Simulation summary

We ran DFT-r2SCAN on chalcopyrite MgSiAs2 (space group I-42d) and found that its lattice thermal conductivity along a at 300 K by the Boltzmann equation in r2SCAN is 21.06 W/(m K), its lattice thermal conductivity along b at 300 K by the Boltzmann equation in r2SCAN is 21.06 W/(m K), its lattice thermal conductivity along c at 300 K by the Boltzmann equation in r2SCAN is 21.37 W/(m K), its free path beyond which half of the heat is carried at 300 K by the Boltzmann equation in r2SCAN is 233.7 nm, its mean lattice thermal conductivity with one isotope of each element at 300 K by the Boltzmann equation in r2SCAN is 21.40 W/(m K) and its share of the heat-carrying phonons' scattering that is by four-phonon collisions at 300 K by the Boltzmann equation in r2SCAN is 10.0 %.
We ran DFT-r2SCAN on monoclinic Zn₂MoO₄(SeO₃) (space group P2₁) and found that its lattice thermal conductivity along a at 300 K by the Boltzmann equation in r2SCAN is 1.40 W/(m K), its lattice thermal conductivity along b at 300 K by the Boltzmann equation in r2SCAN is 1.07 W/(m K), its lattice thermal conductivity along c at 300 K by the Boltzmann equation in r2SCAN is 1.07 W/(m K), its free path beyond which half of the heat is carried at 300 K by the Boltzmann equation in r2SCAN is 11.9 nm, its mean lattice thermal conductivity with one isotope of each element at 300 K by the Boltzmann equation in r2SCAN is 1.19 W/(m K) and its share of the heat-carrying phonons' scattering that is by four-phonon collisions at 300 K by the Boltzmann equation in r2SCAN is 24.9 %.
We ran DFT-r2SCAN on orthorhombic ordered Sr₀.₇₅Ca₀.₂₅O (space group Cmmm) and found that its lattice thermal conductivity along a at 300 K by the Boltzmann equation in r2SCAN is 7.08 W/(m K), its lattice thermal conductivity along b at 300 K by the Boltzmann equation in r2SCAN is 6.28 W/(m K), its lattice thermal conductivity along c at 300 K by the Boltzmann equation in r2SCAN is 7.37 W/(m K), its free path beyond which half of the heat is carried at 300 K by the Boltzmann equation in r2SCAN is 51.0 nm, its mean lattice thermal conductivity with one isotope of each element at 300 K by the Boltzmann equation in r2SCAN is 6.93 W/(m K) and its share of the heat-carrying phonons' scattering that is by four-phonon collisions at 300 K by the Boltzmann equation in r2SCAN is 10.0 %.
When monoclinic ordered Ga₀.₂₅Al₀.₇₅N (space group Pm) is calculated with DFT-r2SCAN, the lattice thermal conductivity along a at 300 K by the Boltzmann equation in r2SCAN is 123.14 W/(m K), the lattice thermal conductivity along b at 300 K by the Boltzmann equation in r2SCAN is 174.80 W/(m K), the lattice thermal conductivity along c at 300 K by the Boltzmann equation in r2SCAN is 130.66 W/(m K), the free path beyond which half of the heat is carried at 300 K by the Boltzmann equation in r2SCAN is 517.1 nm, the mean lattice thermal conductivity with one isotope of each element at 300 K by the Boltzmann equation in r2SCAN is 148.45 W/(m K) and the share of the heat-carrying phonons' scattering that is by four-phonon collisions at 300 K by the Boltzmann equation in r2SCAN is 2.0 %.
When monoclinic TlIn₅S₆ (space group P2₁/m) is calculated with r2SCAN+rVV10, the lattice thermal conductivity along a at 300 K by the Boltzmann equation in r2SCAN is 0.53 W/(m K), the lattice thermal conductivity along b at 300 K by the Boltzmann equation in r2SCAN is 0.96 W/(m K), the lattice thermal conductivity along c at 300 K by the Boltzmann equation in r2SCAN is 0.39 W/(m K), the free path beyond which half of the heat is carried at 300 K by the Boltzmann equation in r2SCAN is 4.2 nm, the mean lattice thermal conductivity with one isotope of each element at 300 K by the Boltzmann equation in r2SCAN is 0.62 W/(m K) and the share of the heat-carrying phonons' scattering that is by four-phonon collisions at 300 K by the Boltzmann equation in r2SCAN is 22.0 %.
We ran DFT-r2SCAN on Ag2O3 (space group Fdd2) and found that its lattice thermal conductivity along a at 300 K by the Boltzmann equation in r2SCAN is 33.54 W/(m K), its lattice thermal conductivity along b at 300 K by the Boltzmann equation in r2SCAN is 24.24 W/(m K), its lattice thermal conductivity along c at 300 K by the Boltzmann equation in r2SCAN is 12.99 W/(m K), its free path beyond which half of the heat is carried at 300 K by the Boltzmann equation in r2SCAN is 84.4 nm, its mean lattice thermal conductivity with one isotope of each element at 300 K by the Boltzmann equation in r2SCAN is 24.00 W/(m K) and its share of the heat-carrying phonons' scattering that is by four-phonon collisions at 300 K by the Boltzmann equation in r2SCAN is 5.5 %.
We ran DFT-r2SCAN on huttonite (thorium(IV) silicate) and found that its lattice thermal conductivity along a at 300 K by the Boltzmann equation in r2SCAN is 4.35 W/(m K), its lattice thermal conductivity along b at 300 K by the Boltzmann equation in r2SCAN is 3.68 W/(m K), its lattice thermal conductivity along c at 300 K by the Boltzmann equation in r2SCAN is 4.05 W/(m K), its free path beyond which half of the heat is carried at 300 K by the Boltzmann equation in r2SCAN is 27.2 nm, its mean lattice thermal conductivity with one isotope of each element at 300 K by the Boltzmann equation in r2SCAN is 3.86 W/(m K) and its share of the heat-carrying phonons' scattering that is by four-phonon collisions at 300 K by the Boltzmann equation in r2SCAN is 5.4 %.
When Bi2SeS2 (Pnma) is measured, the thermal conductivity is 0.72 W/(m K) (polycrystal, 98% dense, 295 K, less the electrons' part, laser flash). When rhombohedral Bi₂SeS₂ (space group R-3m) is calculated with r2SCAN+rVV10, the lattice thermal conductivity along a at 300 K by the Boltzmann equation in r2SCAN is 3.12 W/(m K), the lattice thermal conductivity along b at 300 K by the Boltzmann equation in r2SCAN is 3.12 W/(m K), the lattice thermal conductivity along c at 300 K by the Boltzmann equation in r2SCAN is 0.94 W/(m K), the free path beyond which half of the heat is carried at 300 K by the Boltzmann equation in r2SCAN is 31.7 nm, the mean lattice thermal conductivity with one isotope of each element at 300 K by the Boltzmann equation in r2SCAN is 2.40 W/(m K) and the share of the heat-carrying phonons' scattering that is by four-phonon collisions at 300 K by the Boltzmann equation in r2SCAN is 8.6 %.
We ran r2SCAN+rVV10 on tetragonal Ga₄SnAs₂Se (space group I-42m) and found that its lattice thermal conductivity along a at 300 K by the Boltzmann equation in r2SCAN is 13.29 W/(m K), its lattice thermal conductivity along b at 300 K by the Boltzmann equation in r2SCAN is 13.29 W/(m K), its lattice thermal conductivity along c at 300 K by the Boltzmann equation in r2SCAN is 9.73 W/(m K), its free path beyond which half of the heat is carried at 300 K by the Boltzmann equation in r2SCAN is 105.5 nm, its mean lattice thermal conductivity with one isotope of each element at 300 K by the Boltzmann equation in r2SCAN is 12.36 W/(m K) and its share of the heat-carrying phonons' scattering that is by four-phonon collisions in r2SCAN with dispersion forces at 300 K is 9.5 %.
When weberite-type Y₃TaO₇ (space group C222₁) is calculated with DFT-r2SCAN, the lattice thermal conductivity along a at 300 K by the Boltzmann equation in r2SCAN is 2.15 W/(m K), the lattice thermal conductivity along b at 300 K by the Boltzmann equation in r2SCAN is 2.12 W/(m K), the lattice thermal conductivity along c at 300 K by the Boltzmann equation in r2SCAN is 3.16 W/(m K), the free path beyond which half of the heat is carried at 300 K by the Boltzmann equation in r2SCAN is 17.5 nm, the mean lattice thermal conductivity with one isotope of each element at 300 K by the Boltzmann equation in r2SCAN is 2.48 W/(m K) and the share of the heat-carrying phonons' scattering that is by four-phonon collisions at 300 K by the Boltzmann equation in r2SCAN is 22.8 %.
We ran DFT-r2SCAN on double perovskite Ba₂ScTaO₆ (space group Fm-3m) and found that its lattice thermal conductivity along a at 300 K by the Boltzmann equation in r2SCAN is 7.53 W/(m K), its lattice thermal conductivity along b at 300 K by the Boltzmann equation in r2SCAN is 7.53 W/(m K), its lattice thermal conductivity along c at 300 K by the Boltzmann equation in r2SCAN is 7.53 W/(m K), its free path beyond which half of the heat is carried at 300 K by the Boltzmann equation in r2SCAN is 22.7 nm, its mean lattice thermal conductivity with one isotope of each element at 300 K by the Boltzmann equation in r2SCAN is 7.56 W/(m K) and its share of the heat-carrying phonons' scattering that is by four-phonon collisions at 300 K by the Boltzmann equation in r2SCAN is 8.1 %.
When PrScO3 (space group Pnma) is calculated with DFT-r2SCAN, the lattice thermal conductivity along a at 300 K by the Boltzmann equation in r2SCAN is 5.04 W/(m K), the lattice thermal conductivity along b at 300 K by the Boltzmann equation in r2SCAN is 5.52 W/(m K), the lattice thermal conductivity along c at 300 K by the Boltzmann equation in r2SCAN is 5.90 W/(m K), the free path beyond which half of the heat is carried at 300 K by the Boltzmann equation in r2SCAN is 71.2 nm, the mean lattice thermal conductivity with one isotope of each element at 300 K by the Boltzmann equation in r2SCAN is 5.49 W/(m K) and the share of the heat-carrying phonons' scattering that is by four-phonon collisions at 300 K by the Boltzmann equation in r2SCAN is 8.8 %.